## tetragonal PbAl2Te (I-42d, tetragonal)
HSE06+D3 results
calculated direct band gap: 1.29 eV
calculated SOC-corrected band gap: 0.94 eV
crystal density: 5.45 g/cm³
energy above the lowest-energy combination of other phases: 259 meV/atom

## CuNbO3 (C2/m)
r2SCANh results
calculated direct band gap: 2.04 eV
crystal density: 4.96 g/cm³
experiment: smallest direct gap = 2.09 eV (powder, diffuse reflectance)

## orthorhombic zinc monoarsenide (Pbca, orthorhombic)
HSE06 results
calculated direct band gap: 1.39 eV

## CsGeB3O7 (Pna21)
HSE06 results
calculated direct band gap: 6.72 eV
calculated SOC-corrected band gap: 6.72 eV
experiment: band gap = 5.76 eV

## CaZn2F6 (P-31m)
HSE06 results
calculated direct band gap: 7.59 eV

## tetragonal Hg2CuBSe4 (I-4, tetragonal)
HSE06 results
calculated direct band gap: 0.76 eV
calculated SOC-corrected band gap: 0.67 eV
crystal density: 7.30 g/cm³
energy above the lowest-energy combination of other phases: 25 meV/atom

## tetragonal CaSr2BN3 (P4/mmm, tetragonal)
HSE06 results
calculated direct band gap: 1.75 eV
calculated SOC-corrected band gap: 1.74 eV
crystal density: 3.84 g/cm³
energy above the lowest-energy combination of other phases: 16 meV/atom

## monoclinic V3TlO8 (P2_1/m, monoclinic)
HSE06 results
calculated direct band gap: 2.86 eV

## Hf2TiO6 (Pbcn)
HSE06 results
calculated direct band gap: 5.14 eV

## monoclinic PdMn3S6 (C2/m, monoclinic)
HSE06 results
calculated direct band gap: 1.25 eV

## monoclinic NaSbP2S6 (P2_1, monoclinic)
HSE06 results
calculated direct band gap: 3.03 eV

## cubic barium metastannate (Pm-3m, cubic)
r2SCANh results
calculated direct band gap: 3.01 eV
crystal density: 7.23 g/cm³
energy above the lowest-energy combination of other phases: -38 meV/atom
experiment: smallest direct gap = 3.5 eV (single crystal, onset of direct absorption, approximate, ellipsometry), density = 7.238 g/cm³

## rhombohedral Nb4Ca3O12F2 (R-3m, rhombohedral)
HSE06 results
calculated direct band gap: 4.53 eV

## orthorhombic YAsTe (Pnma, orthorhombic)
HSE06 results
calculated direct band gap: 0.60 eV

## rhombohedral PbGe2I6 (R-3m, rhombohedral)
HSE06+D3 results
calculated direct band gap: 2.41 eV
calculated SOC-corrected band gap: 2.17 eV
crystal density: 5.75 g/cm³
energy above the lowest-energy combination of other phases: 12 meV/atom

## rhombohedral Pt2RbSe3 (R-3m, rhombohedral)
HSE06 results
calculated direct band gap: 1.72 eV
calculated SOC-corrected band gap: 1.57 eV